The point defect Ni_{Al} in delafossite silver aluminum oxide (R-3m) (substituted fraction x = 1/7) was studied in PBEsol+DMFT, where its largest long-lived d-shell local moment in the paramagnetic state equals 1.539 Bohr magnetons and its instantaneous d-shell moment (maximum over sites) equals 1.709 Bohr magnetons. Within DFT-r2SCAN, the point defect Bi_{Se}⁰ in Bi₂Se₃ (bismuth triselenide) (R-3c) (30-atom simulation cell) (remark: doubtful: the moment doesn't fit the electron count, so bands are partly filled on this k-mesh) is found to have a calculated width of the largest electronic gap close to EF of 0.515 eV and a calculated E_gap (HOMO-LUMO) of 0.000 eV. Experiment gives undoped Bi2Se3 (R-3m) an optical gap of 0.29 eV (295 K, onset of interband absorption in infrared transmittance). Within HLE17, KCO₂H(100) (Cmcm) (film thickness 8.8 Å) is found to have an ionization energy of 8.63 eV. Within r2SCAN+rVV10, Hf₂CoSn (P2₁/m) is found to have an electronic density of states near the Fermi level (within about 0.4 eV) of 0.696 states/eV per atom.